We ran DFT (LDA) on calcium nickel antimonide (CaNi₄Sb₂) (space group I4/mcm, #140) (remark: doubtful: it includes the strain energy of another functional's geometry) and found that its enthalpy of formation is -0.35 eV per atom. We ran PET-OMAD-S (machine-learned potential) on Ca3PdAl3Ge2 (space group P-62m) and found that its enthalpy of formation is -0.68 eV per atom. We ran DFT (LDA) on the (100) face of FeCo₄Ni₈ intermetallic (space group C2/m, #12) (11.6 Å thick) and found that its DOS within ~0.2 eV of E_F is 1.249 states/eV per atom, its spin polarisation in the vicinity of the Fermi level is -75.16 % and its highest spin moment of any atom is 2.556 μ_B. When a Ga_Al center in La₂PtAl intermetallic (space group R3m, #160) (1/8 substitution) is calculated with DFT-HSE06, the ΔE_sub is -0.23 eV. When a neutral V_W center (next to 4 Mo and 4 W) in W₂Mo intermetallic (space group Cmmm, #65) (24-atom supercell) is calculated with rev-vdW-DF2, the DOS within ~0.4 eV of E_F is 0.612 states/eV per atom. We ran DFT-r2SCAN on LaY₃Sn₄ intermetallic (space group Cm, #8) and found that its enthalpy of formation is -0.87 eV per atom. We ran DFT-HSE06 on a Mg_Ag center (next to 6 Ag and 6 Co) in Co₅Ag₃ intermetallic (space group P1, #1) (1/12 substitution) (remark: doubtful: the cells may be in different spin or electronic states, so their differences needn't come from the stated change) and found that its DOS within ~0.4 eV of E_F is 0.242 states/eV per atom, its spin polarisation in the vicinity of the Fermi level is -12.22 %, its total magnetization of the cell is 41.11 μ_B and its highest spin moment of any atom is 2.249 μ_B. We ran DFT-PBEsol on the (101) face of gadolinium iron boride (GdFe₂B₂) (space group I4/mmm, #139) (6.7 Å thick) and found that its DOS within ~0.2 eV of E_F is 0.516 states/eV per atom, its spin polarisation in the vicinity of the Fermi level is -20.09 % and its highest spin moment of any atom is 6.898 μ_B. When Fe2CoPt7Ni4 (space group P4mm) is calculated with DFT-PBEsol, the lattice parameter a is 2.677 Å and the c-axis lattice parameter is 25.43 Å. We ran DFT-r2SCAN on the (010) surface of Sc6Ge2PTe3 (space group C2/m) (5.9 Å film) and found that its surface energy γ is 1.32 J/m^2. We ran r²SCAN+rVV10 on a sheet of Th₂S₂SeH₂ (space group R3̄m, #166) (1-layer) and found that its hole conductivity effective mass (directional harmonic mean) is 0.971 m0. When a neutral Ge vacancy (site 2 of 6) in Ge5Si (space group C2) (48-atom cell, Si-rich) is calculated with AM05 (remark: doubtful: it includes the strain energy of another functional's geometry), the energy of formation is 2.74 eV. We ran WC on the (001) face of Pt₈PdAl₂ intermetallic (space group C2/m, #12) (5.9 Å thick) and found that its DOS within ~0.2 eV of E_F is 0.870 states/eV per atom. We ran DFT-PBEsol on yttrium platinum selenide (Y₅PtSe₄) (space group I4/mmm, #139) (remark: without LO-TO splitting) and found that its top zone-centre optical mode is 211 cm^-1. We ran HSE12s on the (010) surface of La6BiSe5 (space group C2/m) (19.5 Å film) (remark: doubtful: it includes the strain energy of another functional's geometry) and found that its surface energy γ is 0.87 J/m^2. We ran DFT (LDA) on a neutral V_Ga center (site 1 of 8) in molybdenum gallium germanide (Mo₈Ga₄₀Ge) (space group R3̄, #148) (pure-element reservoirs, 49-atom supercell) (remark: doubtful: it includes the strain energy of another functional's geometry) and found that its energy of formation is 1.02 eV. We ran BEEF-vdW on a sheet of Sc₄C₂F₃ (space group P3̄m1, #164) (thickness of 2 layers) and found that its WF is 4.38 eV. We ran DFT-PBEsol on the (001) face of chromium cobalt phosphide (CrCoP) (space group Pnma, #62) (13.1 Å thick) and found that its average nearest-neighbor distance is 2.225 Å, its z_max − z_min of the slab's atomic positions is 11.89 Å and its minimum atomic pair distance r_min is 2.148 Å. When Cd substituting for Ga (site 7 of 7) in Ti5Ga11 (space group P4mm) (4.55% Cd) is calculated with DFT-r2SCAN, the DOS within ~0.4 eV of E_F is 0.377 states/eV per atom. We ran DFT (LDA) on lanthanum indium germanide (La₃InGe) (space group Fmmm, #69) and found that its enthalpy of formation is -0.58 eV per atom. When the (11-20) surface of NaBeSb (space group P63/mmc) (6.2 Å film) is calculated with DFT-PBEsol, the ionization energy is 4.40 eV. When O substituting for N in La2NiN2 (space group I4/mmm) (1 in 10) is calculated with rev-vdW-DF2+U (remark: doubtful: the average over energy may be far from the value at the Fermi level itself, and can even change the other way), the DOS within ~0.4 eV of E_F is 0.161 states/eV per atom. When the (110) face of lithium calcium bromide (Li₂CaBr₄) (space group C2/m, #12) (12.1 Å thick) is calculated with TASK, the ionization energy is 7.49 eV. Experiment gives Ni2BaAs2O8 (R-3) an ordered moment of 2 μB (for Ni, 4.2 K, neutron diffraction). We ran RS-DDH on Ni₂BaAs₂O₈ (space group R3̄, #148) and found that its calculated maximum gap around the Fermi energy is 5.291 eV, its calculated energy separation between the highest filled and lowest empty states is 5.291 eV and its highest spin moment of any atom is 1.751 μ_B.